Calculations on the Mg-Y compound Mg₂Y [I4/mmm, No. 139] with revTPSS yield a formation enthalpy of -0.06 eV/atom. When Mg2Y (P63/mmc) is measured, the formation enthalpy is -42.61 kJ/mol, or -0.1472 eV/atom (calorimetry).
With PET-OMat-S (machine-learned potential), we obtain for gallium aluminum phosphide (GaAl₆P₇) [I-4m2, No. 119] a formation enthalpy of -0.60 eV/atom.
Calculations on the Sc-Ti-Ru-Al compound ScTi₅Ru₂Al₄ [I4mm, No. 107] with vdW-DF-cx (remark: doubtful: it includes the strain energy of another functional's geometry) yield a formation enthalpy of -0.43 eV/atom.
Calculations on Ga5 P3 Sb2 [R3m, No. 160] with HSE yield a formation enthalpy of -0.33 eV/atom.
Calculations on LiMgCuSn [F-43m] with OFR2 yield a formation enthalpy of -0.22 eV/atom.
Calculations on Al2In2PAsSb2 [Fmm2] with HSE yield a formation enthalpy of -0.33 eV/atom.
With LDA, we obtain for the Ir-Rh-In compound IrRhIn₂ [P4/mmm, No. 123] a formation enthalpy of -0.24 eV/atom.
Calculations on the Hf-Ta-V compound HfTaV [Imma, No. 74] with PET-MAD-S 1.6 (machine-learned potential) yield a formation enthalpy of -0.01 eV/atom.